FeCa2O3 (P-3m1, No. 164) by ωB97X => maximum local spin moment 3.668 μB
AgCo3Ru2 (P4/mmm, No. 123) by LDA => maximum local spin moment 0.000 μB
OsHCl6 (C2/m, No. 12), at 2 GPa by r2SCAN+rVV10 => maximum local spin moment 1.598 μB
MnGa2Se4 (I-4) by LDA => maximum local spin moment 3.959 μB; vs experimental value: ordered moment = 4.8 μB (for Mn, neutron powder diffraction at 4.2 and 3 K)
MnRb2Cl5Br (I4mm, No. 107) by r²SCAN => maximum local spin moment 3.045 μB
VLaNaO4 (P4/nmm, No. 129), ε_[001] = -1.5%, uniaxial by HSE12 (remark: not the ground state) => maximum local spin moment 0.773 μB, energy difference ΔE with respect to the unstrained lattice 0.796 meV per atom, uniaxial normal stress (compression negative) -1.361 GPa
Cu2NiI4 (I-42m) by PBEsol+SOC => maximum local spin moment 0.839 μB, max. abs. orbital moment on a single atom 0.033 μB
Ni4BaO8 (R-3m, No. 166) by AM05+U => maximum local spin moment 1.743 μB
CuSe2O5 (C2/c, No. 15) by HSE06+D3(BJ) (remark: not the ground state) => maximum local spin moment 0.754 μB; vs experimental value: ordered moment = 0.52 μB (monoclinic, single crystal, for Cu, 6 K, single-crystal neutron diffraction)
NiCr4AgS8 (F-43m, No. 216), in the AgCr4NiSe8 lattice by OFR2 => maximum local spin moment 2.959 μB
RuPbTeO6 (P312, No. 149), biaxially strained by +2% in the (0001) plane by SOGGA => maximum local spin moment 1.392 μB, energy difference ΔE with respect to the unstrained lattice 8.776 meV per atom, average in-plane stress (tensile positive) 5.127 GPa
Ba2Cr2OSe2F2 (I4/mmm) by r²SCAN (remark: not the ground state; doubtful) => maximum local spin moment 3.371 μB
V2CaO5 (Pmmn, No. 59) by GGA-PBEsol => maximum local spin moment 0.691 μB
NiYLiSi (F-43m, No. 216), in the LiYPdSi lattice by LDA => maximum local spin moment 0.000 μB
DyNaS2 (R-3m, No. 166) by r2SCAN+SOC => maximum local spin moment 4.746 μB, max. abs. orbital moment on a single atom 0.709 μB
CuC4N2H4Cl2 (C2/m, No. 12), at 6 GPa by HSE06+D3(BJ) => maximum local spin moment 0.685 μB
Sn2ZnNiO6 (R3, No. 146) by r²SCAN => maximum local spin moment 1.695 μB
EuMg2As2 (P-3m1, No. 164), -1.5% equibiaxial strain in (0001), other strain components zero by PBEsol+D3(BJ)+U => maximum local spin moment 6.730 μB, energy difference ΔE with respect to the unstrained lattice 5.156 meV per atom, average in-plane stress (tensile positive) -2.404 GPa
InMnAgS3 (P1, No. 1), biaxially strained by +2% in the (001) plane by N12 => maximum local spin moment 3.994 μB, energy difference ΔE with respect to the unstrained lattice 4.410 meV per atom, average in-plane stress (tensile positive) 1.740 GPa
MnO (Cmc21), -3% biaxial strain in the (001) plane by TASK => maximum local spin moment 4.467 μB; vs experimental value: unstrained MnO (rock-salt, Fm-3m): ordered moment = 4.7 μB (for Mn)
CrTaF6 (Fm-3m) by GGA-PBEsol => maximum local spin moment 3.707 μB
MoSrF6 (P312, No. 149) by HLE17 => maximum local spin moment 1.825 μB
Ba2LaRuO6 (R-3), +2% uniaxial strain along [11-20] by HISS (remark: not the ground state) => maximum local spin moment 1.976 μB, energy difference ΔE with respect to the unstrained lattice 2.243 meV per atom, uniaxial normal stress (compression negative) 2.637 GPa; vs experimental value: unstrained Ba2LaRuO6 (P-1): ordered moment = 1.96 μB (powder, for Ru, neutron diffraction)
IrRbF6 (R-3m, No. 166) by PBEsol+SOC => maximum local spin moment 0.615 μB, max. abs. orbital moment on a single atom 0.215 μB
La2CrCoO6 (R-3) by r2SCAN+rVV10 (remark: doubtful: the run may have ended in a false, metastable or unconverged electronic or spin state) => maximum local spin moment 2.969 μB
MnCaF6 (R-3m, No. 166), in the SrMnF6 lattice by N12 => maximum local spin moment 2.635 μB
UNa3O4 (I4/mmm, No. 139) by r2SCAN+SOC => maximum local spin moment 1.051 μB, max. abs. orbital moment on a single atom 0.478 μB
FeMg3O4 (Pm-3m, No. 221) by r2SCAN+rVV10 (remark: not the ground state) => maximum local spin moment 3.442 μB
FeCu2I4 (I-42m, No. 121) by r2SCAN+rVV10 => maximum local spin moment 3.440 μB
Fe2MgO3 (C2/m, No. 12) by r2SCAN+SOC (remark: not the ground state) => maximum local spin moment 3.559 μB, max. abs. orbital moment on a single atom 0.063 μB
TiAgF6 (P-1) by vdW-DF => maximum local spin moment 0.555 μB
Cd3Cu2ZnO6 (C2) by HSE => maximum local spin moment 0.768 μB